InSc5GaN7 in Cm was studied in mBJ, where its calculated band gap equals 1.71 eV.
orthorhombic CdZnSn4O10 in Amm2 (-2% (010) biaxial strain) was studied in MACE-MPA-0 (machine-learned potential), where its energy relative to the unstrained cell equals 7.387 meV/atom and its mean in-plane stress, positive in tension equals -4.274 GPa.
In experiments on unstrained ZnTe (F-43m), the volume is 28.22 Å³/atom (diffraction). cubic ZnTe in F-43m (+2.4% (001) biaxial strain) was studied in PBE+D3(BJ), where its volume equals 29.2 Å³ per atom.
B2 YZn in Pm-3m (-2% biaxial strain in the (111) plane) was studied in r²SCAN, where its lowest optical phonon at the zone centre (negative if imaginary) equals 143.9 cm⁻¹.
Within SevenNet-l3i5 (machine-learned potential), tetragonal ZrTaCN in P4/mmm is found to have a volume of 11.8 Å³ per atom.
Within GGA-PBEsol, hexagonal NbCrGe in P-62m (ε_[0001] = +4.5%, uniaxial) is found to have a mean transverse strain of -1.491 %.
Within LAK, orthorhombic Al4PAs3 in Pmm2 (+1% (001) biaxial strain) is found to have an energy relative to the unstrained cell of 1.839 meV/atom and a mean in-plane stress, positive in tension of 1.273 GPa.
Within r²SCAN, orthorhombic Pb4SiGe5 in Imm2 is found to have a calculated band gap of 0.00 eV.
δ-HAlO2 in Pmn2_1 was studied in PBE+D3(BJ), where its static permittivity equals 10.3.
In the lab, Si0.75Ge0.25 (diamond-type random alloy, Fd-3m) shows a highest zone-centre phonon of 502 cm⁻¹ (film, 300 K, Raman scattering). Within GGA-PBE, rhombohedral GeSi3 in R3m (remark: without LO-TO splitting) is found to have a top optical phonon of 482 cm⁻¹.
Within GGA-PBE, cubic HfPd5 in F-43m (external pressure of 2.5 GPa) is found to have a calculated band gap of 0.00 eV.
monoclinic Al2TaBiO8 in P2 was studied in r²SCAN (remark: doubtful), where its hole mass (harmonic mean over directions) equals 2.174 m_e.
monoclinic Cs4As3Cl3 in Cm (+2% (001) biaxial strain) was studied in r²SCAN, where its longest distance from Cl to its first shell of neighbours equals 3.683 Å.
rhombohedral BaSr3F8 in R-3m was studied in PET-MAD-S 1.6+D3(BJ) (machine-learned potential), where its elastic constant C44 equals 33.44 GPa.
Y2ScAlO6 in P4/mmm (on the lattice of La2ScAlO6) was studied in GGA-PBEsol, where its mean electron mass equals 0.51 electron masses.
Within PET-OMat-S (machine-learned potential), monoclinic Pd3Ni5Si8 in Cm (ε_[001] = -1.5%, uniaxial) is found to have an energy relative to the unstrained cell of 1.224 meV/atom and a uniaxial stress, positive in tension of -2.008 GPa.
trigonal VSSe in P3m1 was studied in AM05 (remark: doubtful), where its net moment equals 0.00 μB per atom.
B2 NiAl in Pm-3m was studied in RPBE (remark: doubtful), where its mean Fermi velocity equals 6.830 10⁵ m/s.
rhombohedral Sb2Te3 in R-3m (external pressure of 1.5 GPa) was studied in r2SCAN+rVV10, where its lowest optical phonon at the zone centre (negative if imaginary) equals 51.20 cm⁻¹.
trigonal AlBNP in P3m1 (-1% (0001) biaxial strain) was studied in DFT-LDA (remark: without LO-TO splitting), where its top optical phonon equals 877 cm⁻¹.
Within GGA-PBEsol, rhombohedral Ba2LaSbO6 in R-3 (strained +0.75% in shear between [1-100] and [11-20]) (remark: doubtful) is found to have a mean electron mass of 0.62 electron masses.
A 2D sheet of SnMgO2 was studied in GGA-PBE, where its mean electron mass equals 0.85 electron masses.
trigonal Ga3Al3As5Sb in P3m1 (+1% (0001) biaxial strain) was studied in GFN1-xTB (tight binding), where its lowest optical phonon at the zone centre (negative if imaginary) equals 25.42 cm⁻¹.
monoclinic RuPtCu2Al8 in C2 (ε_biax = +1% in the (001) plane, all other strains zero) was studied in GGA-PBE, where its mean distance to the nearest neighbour equals 2.568 Å, its shortest distance from Cu to its first shell of neighbours equals 2.524 Å and its longest distance from Cu to its first shell of neighbours equals 2.657 Å.